Calculated properties

formula, symmetry, measured, theory, remark, result
Ag2 Ba1 Ge1 S2 Se2, C2, -, HSE06 hybrid DFT, -, electronic contribution to the dielectric constant 6.13; optical refractive index 2.48; double refraction 0.207; below-gap reflectance 0.180; electronic polarizability 29.9 Å³ per formula unit
calcium zirconium molybdenum oxide Ca₂ZrMoO₆, P2₁/c, -, r2SCAN+U and HSE06, -, electronic contribution to the dielectric constant 4.75; ionic dielectric constant 21.4; optical refractive index 2.18; double refraction 0.052; below-gap reflectance 0.138; electronic polarizability 16.5 Å³ per formula unit
ZnFeF4, Cmmm, -, r2SCAN+U and HSE06, -, electronic contribution to the dielectric constant 2.34; ionic dielectric constant 4.92; optical refractive index 1.53; double refraction 0.028; below-gap reflectance 0.044; electronic polarizability 5.25 Å³ per formula unit
yttrium manganese fluoride Y₂MnF₈, C2/m, -, HSE06 hybrid DFT, -, electronic contribution to the dielectric constant 2.48; optical refractive index 1.58; double refraction 0.050; below-gap reflectance 0.050; electronic polarizability 10.2 Å³ per formula unit
SrO, Pm-3m, "SrO (NaCl type, Fm-3m): electronic permittivity 3.31; SrO (rock-salt, Fm-3m): refractive index 1.87 (at 589 nm)", HSE06 hybrid DFT, -, electronic contribution to the dielectric constant 3.90; optical refractive index 1.98; double refraction 0.000; below-gap reflectance 0.107; electronic polarizability 3.51 Å³ per formula unit
Bi1 F1 O3 Te1, Pca2₁, -, r2SCAN meta-GGA, -, electronic contribution to the dielectric constant 4.60; ionic dielectric constant 29.4; optical refractive index 2.15; double refraction 0.089; below-gap reflectance 0.133; electronic polarizability 11.9 Å³ per formula unit
silver nickel iron fluoride Ag₂NiFeF₇, Imma, -, r2SCAN+U and HSE06, -, electronic contribution to the dielectric constant 2.70; ionic dielectric constant 5.50; optical refractive index 1.64; double refraction 0.029; below-gap reflectance 0.059; electronic polarizability 12.5 Å³ per formula unit
YSc2N3, Immm, -, HSE06 hybrid DFT, -, electronic contribution to the dielectric constant 8.36; optical refractive index 2.89; double refraction 0.039; below-gap reflectance 0.236; electronic polarizability 12.7 Å³ per formula unit
Bi1 Cr2 O8 Sb1, Cmmm, -, HSE06 hybrid DFT, -, electronic contribution to the dielectric constant 5.08; optical refractive index 2.25; double refraction 0.196; below-gap reflectance 0.148; electronic polarizability 18.6 Å³ per formula unit
Ba3Mo2O9, R-3c, -, HSE06 hybrid DFT, -, electronic contribution to the dielectric constant 3.95; optical refractive index 1.99; double refraction 0.025; below-gap reflectance 0.109; electronic polarizability 24.4 Å³ per formula unit
bismuth tantalum oxide BiTa₃O₉, P2₁/m, -, r2SCAN meta-GGA, has imaginary modes, electronic contribution to the dielectric constant 5.51; optical refractive index 2.35; double refraction 0.149; below-gap reflectance 0.162; electronic polarizability 24.0 Å³ per formula unit; maximum polar-mode LO frequency ωLO 934 1/cm
Ca2MoO5, C2, -, HSE06 hybrid DFT, -, electronic contribution to the dielectric constant 3.36; optical refractive index 1.83; double refraction 0.125; below-gap reflectance 0.087; electronic polarizability 12.7 Å³ per formula unit
lacroixite (NaAl(PO₄)F), -, -, HSE06 hybrid DFT, -, electronic contribution to the dielectric constant 2.44; optical refractive index 1.56; double refraction 0.024; below-gap reflectance 0.048; electronic polarizability 6.33 Å³ per formula unit
bismuth indium sulfide Bi₃InS₆, Cmc2₁, -, HSE06 hybrid DFT, -, electronic contribution to the dielectric constant 10.6; optical refractive index 3.26; double refraction 0.095; below-gap reflectance 0.281; electronic polarizability 45.9 Å³ per formula unit
Fe2 O5 Te1, P2₁/c, -, r2SCAN+U and HSE06, -, electronic contribution to the dielectric constant 4.99; ionic dielectric constant 12.3; optical refractive index 2.23; double refraction 0.098; below-gap reflectance 0.146; electronic polarizability 13.8 Å³ per formula unit
Ge1 S1, Imm2, "Ge1 S1 (Pnma): electronic permittivity 14.8 (along c), refractive index 3.267 (at 589 nm)", HSE06 hybrid DFT, -, electronic contribution to the dielectric constant 7.71; optical refractive index 2.78; double refraction 0.387; below-gap reflectance 0.221; electronic polarizability 7.88 Å³ per formula unit
Fe1 O6 S2, P1̄, -, r2SCAN+U and HSE06, -, electronic contribution to the dielectric constant 2.59; ionic dielectric constant 3.30; optical refractive index 1.61; double refraction 0.107; below-gap reflectance 0.054; electronic polarizability 10.7 Å³ per formula unit
Al2Sn2S5, Pna21, -, r2SCAN meta-GGA, -, electronic contribution to the dielectric constant 6.81; ionic dielectric constant 12.9; optical refractive index 2.61; double refraction 0.155; below-gap reflectance 0.199; electronic polarizability 34.3 Å³ per formula unit
Bi1 Ga1 O6 Te1, P312, -, HSE06 hybrid DFT, -, electronic contribution to the dielectric constant 4.42; optical refractive index 2.10; double refraction 0.009; below-gap reflectance 0.126; electronic polarizability 14.7 Å³ per formula unit
double perovskite Cs₂KTbCl₆, -, -, r2SCAN and r2SCAN+rVV10, has imaginary modes, electronic contribution to the dielectric constant 2.53; optical refractive index 1.59; double refraction 0.000; below-gap reflectance 0.052; electronic polarizability 27.6 Å³ per formula unit; maximum polar-mode LO frequency ωLO 300 1/cm
B2 Ba1 Mn1 O6, R3̄, -, HSE06 hybrid DFT, -, electronic contribution to the dielectric constant 3.95; optical refractive index 1.99; double refraction 0.283; below-gap reflectance 0.109; electronic polarizability 13.9 Å³ per formula unit
Cr2 O1 Se1, P2₁/m, -, r2SCAN and HSE06, -, electronic contribution to the dielectric constant 7.95; ionic dielectric constant 4.29; optical refractive index 2.82; double refraction 0.109; below-gap reflectance 0.227; electronic polarizability 10.2 Å³ per formula unit
Ag2 Fe1 O8 Rb1 V2, P3̄, -, r2SCAN+U and HSE06, -, electronic contribution to the dielectric constant 4.38; ionic dielectric constant 7.63; optical refractive index 2.09; double refraction 0.037; below-gap reflectance 0.125; electronic polarizability 24.3 Å³ per formula unit
cesium sodium tin phosphide Cs₃Na₂SnP₃, Cmce, -, HSE06 hybrid DFT, -, electronic contribution to the dielectric constant 5.66; optical refractive index 2.38; double refraction 0.196; below-gap reflectance 0.167; electronic polarizability 40.5 Å³ per formula unit